formula	space group	case	theory	computed smallest direct gap [eV]	lab value
orthorhombic SnSi$_2$Ge$_3$	Imm2	(010) surface plane, 12.0 Å film, hydrogen-capped	HSE06@PBE	1.186	-
trigonal LiCuClBr	P3m1	(11$\bar{2}$0) surface plane, 3.9 Å film	HSE06	4.125	-
monoclinic In$_5$P$_2$AsSb$_2$	Cm	(010) surface plane, 8.7 Å film	r2SCAN	1.278	-
CuPt-ordered InAlP$_2$	-	(11$\bar{2}$0) surface plane, 6.1 Å film	HSE06	1.294	In0.5Al0.5P (zincblende random alloy, F-43m): smallest direct gap = 2.6 eV (film, low-temperature optical absorption)
trigonal Mg$_3$P$_2$	P$\bar{3}$m1	(10$\bar{1}$1) surface plane, 12.5 Å film	HSE06	2.153	bulk Mg3P2 (Ia-3): band gap = 1.6 eV (approximate value)
NbIr2BiS8	Pmn2_1, No. 31	-	HSE06	0.895	-
rhombohedral K$_2$HCl	R$\bar{3}$m	-	HSE06	5.228	-
2H-SnS2	P-3m1	-	PBE0@PBE	2.826	smallest direct gap = 2.88 eV (CdI2 type, single crystal, forbidden direct transitions, optical absorption)